DFT results

With DFT (PBEsol), we obtain for Nb<sub>2</sub>O<sub>5</sub> (Pmmn, #59) (+2% axial strain in the [001] direction) an average volume per atom of 14.1 Å3/atom. When unstrained Nb2O5 (C2/c) is measured, the volume is 11.91 Å³/atom (diffraction).
Calculations on Si<sub>6</sub>CSn<sub>5</sub> (Cm, #8) (+2.4% axial strain in the [100] direction) with PET-OMat-S (machine-learned potential) yield an average volume per atom of 22.5 Å3/atom.
With DFT (PBEsol), we obtain for NaAgSe (P4/nmm, #129) an average volume per atom of 21.2 Å3/atom.
With DFT (PBE), we obtain for Nb2C (P-3m1) an average volume per atom of 14.3 Å3/atom.